{"compound": "MgCoGe", "space_group": "Pnma, no. 62", "method": "r2SCAN", "atomic volume [Å^3/atom]": 15}
{"compound": "beryllium sulfate (BeSO4)", "space_group": "P3121, no. 152", "method": "PBE", "atomic volume [Å^3/atom]": 11, "experiment": "BeSO4 (I-4): volume = 11.59 Å³/atom (diffraction)"}
{"compound": "MgTi2VO6", "space_group": "R3, no. 146", "method": "PBE", "atomic volume [Å^3/atom]": 10}
{"compound": "Cs2PdP2", "space_group": "Cmcm, no. 63", "method": "PBE", "atomic volume [Å^3/atom]": 33}